MnI2 [C2/m] | rVV10 | volume 33 Å³/atom
FeRhPdGa intermetallic [F4̄3m] | GGA-PBEsol | volume 13 Å³/atom
Sn₄SiCGe₄ [P1], 3 GPa | r²SCAN | volume 23 Å³/atom
delafossite CuInO₂ [R3̄m] | HISS | volume 13 Å³/atom; vs experiment: volume 13.60 Å³/atom (diffraction)
La₆TaO₁₂ (lanthanum tantalum oxide) [R3̄] | r²SCAN | volume 16 Å³/atom
Mn₂Pt₃Ni₃ intermetallic [P1] | GGA-PBEsol | volume 13 Å³/atom
ZnCuMo₂O₈ (zinc copper molybdenum oxide) [P1̄], 4 GPa | GGA-PBEsol | volume 11 Å³/atom
Al₂HfVN₄ (aluminum hafnium vanadium nitride) [R3m] | GGA-PBEsol | volume 9 Å³/atom
SnB₂VO₆ [R3̄], -0.8% [0001] uniaxial strain | HSE | volume 11 Å³/atom
FeNb₂Ga₂ intermetallic [P4/mbm] | GGA-PBEsol | volume 15 Å³/atom
Zr₆PtAl₂ intermetallic [P6̄2m] | GGA-PBEsol | volume 20 Å³/atom
WRuCu intermetallic [I4mm], ε_biax = +1% in the (110) plane | r²SCAN | volume 14 Å³/atom